Simulation summary

chalcopyrite-type ZnSiP2; PBEsol on HSE06 bands with spin–orbit coupling (remark: doubtful); direction-averaged hole drift mobility at 300 K 369.6 cm²/(V s); mobility of holes parallel to the basal plane at T = 300 K 339.2 cm²/(V s); 300 K hole mobility along the crystallographic c axis 430.4 cm²/(V s); μ_p (∥ strained plane, avg., 300 K) 384.8 cm²/(V s); hole mobility μ_⊥ at 300 K (perpendicular to the strain plane) 339.2 cm²/(V s); vs expt.: hole mobility = 25 cm²/(V s) (295 K)
B4N3P in Pm, no. 6; PBEsol on HSE06 bands with spin–orbit coupling; direction-averaged hole drift mobility at 300 K 628.6 cm²/(V s)
tetragonal PbTiO3 in P4mm, no. 99, +0.75% uniaxial strain along [110]; PBEsol on HSE06 bands with spin–orbit coupling; direction-averaged hole drift mobility at 300 K 64.85 cm²/(V s); μ_h along the stress axis at 300 K 80.89 cm²/(V s); 300 K mobility of holes averaged over directions perpendicular to the stress 56.84 cm²/(V s)
InN, +3% shear strain between [1-100] and [0001]; PBEsol on HSE06 bands with spin–orbit coupling; direction-averaged hole drift mobility at 300 K 86.31 cm²/(V s); vs expt.: unstrained InN (wurtzite, P63mc): hole mobility = 30 cm²/(V s) (300 K)
ordered Ga0.75Al0.25N in I-42m, no. 121; PBEsol on HSE06 bands with spin–orbit coupling (remark: doubtful); direction-averaged hole drift mobility at 300 K 59.15 cm²/(V s); mobility of holes parallel to the basal plane at T = 300 K 59.49 cm²/(V s); 300 K hole mobility along the crystallographic c axis 58.48 cm²/(V s); μ_h along the stress axis at 300 K 58.48 cm²/(V s); 300 K mobility of holes averaged over directions perpendicular to the stress 59.49 cm²/(V s)
half-Heusler TiIrAs in F-43m, no. 216, -1% biaxial strain in the (001) plane; PBEsol on HSE06 bands with spin–orbit coupling; direction-averaged hole drift mobility at 300 K 180.5 cm²/(V s); μ_p (∥ strained plane, avg., 300 K) 185.8 cm²/(V s); hole mobility μ_⊥ at 300 K (perpendicular to the strain plane) 169.8 cm²/(V s)
Si3Ge2Sn in I-4m2; PBEsol on HSE06 bands with spin–orbit coupling; direction-averaged hole drift mobility at 300 K 4259 cm²/(V s); mobility of holes parallel to the basal plane at T = 300 K 4393 cm²/(V s); 300 K hole mobility along the crystallographic c axis 3991 cm²/(V s); μ_h along the stress axis at 300 K 3991 cm²/(V s); 300 K mobility of holes averaged over directions perpendicular to the stress 4393 cm²/(V s)